GGA-PBE gives Ag2MgSiS4 (Pmn21) a hole effective mass (harmonic mean over directions) of 1.065 m0, a Hill shear modulus of 17.46 GPa, an E_VRH of 47.35 GPa, a Poisson's ratio νH in the Hill approximation of 0.356 and a polycrystalline longitudinal elastic wave velocity vl of 4.582 km s⁻¹.
GGA-PBE predicts that Si3C2 (Cm) (uniaxial [010] strain of +0.8%) has an atomic volume of 12.1 Å³/atom.
PET-MAD-S 1.6 (machine-learned potential) gives zinc-blende gallium bismuthide an atomic volume of 32.1 Å³/atom.
GGA-PBEsol predicts that Al4NiTi (Amm2) (under +1.5% shear between [100] and [001]) has a calculated band-gap energy of 0.00 eV.
rev-vdW-DF2 predicts that GeBi3SbTe7 (P3m1) (under biaxial strain of -3% in the (0001) plane) has an energy relative to the unstrained structure of 13.58 meV/atom and an avg. in-plane stress (+ = tension) of -2.197 GPa.
r²SCAN predicts that Co3PtGeSi3 (R3) (remark: doubtful: it includes the strain energy of another functional's geometry) has a ΔEf of -0.29 eV atom⁻¹.
GGA-PBEsol gives ordered Ge0.875Sn0.125 (P3m1) an elastic tensor component C44 of 33.56 GPa.
GGA-PBE gives MnZnTe2 (Cm) a ΔEf of -0.47 eV atom⁻¹.
LDA gives WO3 (P-421m) a calculated band-gap energy of 0.89 eV. In the lab, WO3 (P21/c) shows a band gap of 2.62 eV.
r2SCAN+SOC gives purple plague (AuAl2) (Fm-3m) a density of electronic states g(E) within roughly 0.2 eV on either side of the Fermi level of 0.277 states/eV per atom and a mean carrier speed at the Fermi energy of 10.66 10⁵ m/s.
HSE06@PBE gives RbSrLaMoO6 (F-43m) a calculated band-gap energy of 3.65 eV.
SevenNet-0 (machine-learned potential) predicts that LiBGeO4 (I-4) (-2.4% biaxial strain in the (001) plane) has an atomic volume of 10.1 Å³/atom. In experiments on unstrained LiBGeO4 (I-4), the volume is 9.99 Å³/atom (diffraction).